Lattice constant a: calculated and measured

ScF3 (Pm-3m): calculated: r²SCAN+rVV10 4.022 Å; HSE06 4.033 Å; GGA-PBE 4.063 Å | expt.: 4.014 Å (295 K, powder X-ray diffraction)
Dy3Ni13B2 (P6/mmm): calculated: GGA-PBE 4.93 Å | expt.: 4.949 Å (298 K); 4.922 Å (298 K)
beta-H2CoO2: calculated: r²SCAN+rVV10 3.12 Å; rev-vdW-DF2 3.118 Å | expt.: 3.173 Å (β, CdI2 type, X-ray diffraction); 3.2 Å (CdI2 type (C6)); 3.17 Å (CdI2 type (C6))
Cs2AgYCl6 (Fm-3m): calculated: GGA-PBE 10.84 Å; GGA-PBEsol 10.57 Å; r²SCAN 10.71 Å | expt.: 10.693 Å (elpasolite (cubic K2NaAlF6 type), powder X-ray diffraction); 10.698 Å (cubic elpasolite (K2NaAlF6 type))
MgNd2Cu2 (P4/mbm): calculated: GGA-PBEsol 7.563 Å | expt.: 7.783 Å (diffraction)
MnFeCoGa (F-43m): calculated: GGA-PBEsol 5.623 Å | expt.: 5.811 Å (300 K, powder X-ray diffraction); 5.81 Å (powder XRD)
HfSiS (P4/nmm): calculated: GGA-PBEsol 3.502 Å; GGA-PBE 3.526 Å; r²SCAN 3.518 Å | expt.: 3.52 Å (tetragonal PbFCl type)
2H-CuAlO2 (P63/mmc): calculated: r²SCAN 2.843 Å; HSE06 2.855 Å; LDA 2.819 Å | expt.: 2.863 Å (delafossite, 2H); 2.858 Å (diffraction)
Co3O4 (Fd-3m): calculated: HSE06 8.055 Å; LDA 7.89 Å; GGA-PBE 8.094 Å | expt.: 8.09 Å (H1_1 (spinel type), diffraction); 8.11 Å (spinel); 8.084 Å (cubic spinel, powder XRD); 8.07 Å (powder XRD)
Ca2CuO2Cl2 (I4/mmm): calculated: LDA 3.783 Å; r²SCAN 3.838 Å; GGA-PBEsol 3.83 Å | expt.: 3.868 Å (single crystal, 293 K, single-crystal X-ray diffraction); 3.866 Å (K2NiF4 type, X-ray diffraction); 3.867 Å (tetragonal K2NiF4-type, 300 K, diffraction)
cubic Laves phase LuIr2: calculated: PBE0 7.459 Å; GGA-PBE 7.514 Å; r²SCAN 7.463 Å | expt.: 7.453 Å (diffraction); 7.46 Å (diffraction)
rhombohedral NaN3: calculated: HSE06 3.676 Å; GGA-PBEsol 3.637 Å; r²SCAN 3.588 Å | expt.: 3.646 Å (diffraction)